First-principles data

Crystal; Symmetry; Case; Method; Remark; Result; measured
orthorhombic Cu2CdGeTe2Se2; Fmm2, No. 42; -; r²SCAN+rVV10; -; magnetic moment 0.00 μB per atom; -
Mg2CdO3; Immm; -; r²SCAN+rVV10; or more; "electrons' least distance to the next band, among the states near their edge 5.00 eV; electrons' distance to the next band at their edge 5.00 eV"; -
Na2Gd2Ti3O10; I4/mmm; -; r²SCAN+U; without LO-TO splitting; highest zone-center phonon 896 cm⁻¹; -
K3Cu8Te2S4; C2/m; (100) surface; r²SCAN+rVV10; -; work function 3.70 eV; -
monoclinic Ca2BiF; P21/c, No. 14; -; DFT-HSE06; -; magnetic moment 0.00 μB per atom; -
monoclinic Cr3Rh7; C2/m, No. 12; (4 0 1) slab; DFT-r2SCAN; -; surface energy 2.58 J/m²; -
trigonal La4P2Br3; P-3m1, No. 164; -; DFT-PBEsol; -; "logarithmic mean energy of the phonons that couple 12.4 meV; London penetration depth without defects 87 nm; coherence length without defects 1423 nm; product of λ and the phonons' mean square energy 108 meV²"; -
half-Heusler ScRhTe; -; -; r²SCAN+rVV10; -; "density 7.47 g/cm³; energy above competing phases -77 meV/atom; cohesive energy 5.35 eV/atom"; -
monoclinic Rb2MoO4; C2/m, No. 12; -; DFT-r2SCAN; -; volume 20.2 Å³ per atom; volume = 20.24 Å³/atom (diffraction)
tetragonal MgBeSi2As4; I-4, No. 82; -; DFT-r2SCAN; -; lattice thermal conductivity in its best direction at 300 K by the Boltzmann equation in r2SCAN 30.64 W/(m K); -
rhombohedral Mg3In2S6; R3, No. 146; -; DFT-r2SCAN; -; formation energy -1.22 eV per atom; -
tetragonal Ti4N5; I4/m, No. 87; -; r²SCAN+rVV10; -; volume 10.1 Å³ per atom; -
A15 Mo3Ge; -; (2 2 1) slab; DFT-r2SCAN; -; surface energy 2.76 J/m²; -
MnIn2F6; P-1; -; HSE06+D3; -; computed band gap 3.65 eV; -
GeNb2O6; Cc; -; DFT-r2SCAN; -; electronic permittivity by r2SCAN 5.90; -
Cu2MgSnSe4; I-4; -; DFT-r2SCAN; -; formation energy -0.61 eV per atom; -
tetragonal Zr2Cu; -; (0 0 1) slab; DFT-r2SCAN; -; surface energy 2.30 J/m²; -
cubic Ti6InBi; Pm-3, No. 200; -; r²SCAN, with independent particles; -; "film's extinction coefficient k at 365 nm 2.60; film's refractive index n at 365 nm 2.29"; -
monoclinic Ag2In2SeS3; C2, No. 5; -; DD-r²SCANH with spin-orbit coupling; -; computed band gap 1.57 eV; -
tetragonal Hf4ZrN4; I4/m, No. 87; -; DFT-r2SCAN; -; "root-mean-square Fermi velocity 4.93 10⁵ m/s; plasma frequency along a 4.66 eV; plasma frequency along b 4.66 eV; plasma frequency along c 4.08 eV"; -
Ca4MnTe5; I-4; -; r²SCAN+rVV10; -; bulk modulus 30 GPa; -
tetragonal Pt12Si5; I4/m, No. 87; -; r²SCAN, from the optical spectrum; -; plasma energy of the free electrons 3.26 eV; -
GdFe4B; P6/mmm; (11-22) surface; DFT-r2SCAN; -; surface energy 2.12 J/m²; -
monoclinic InSbTe4; C2/m, No. 12; -; HSE06+D3; -; magnetic moment 0.00 μB per atom; -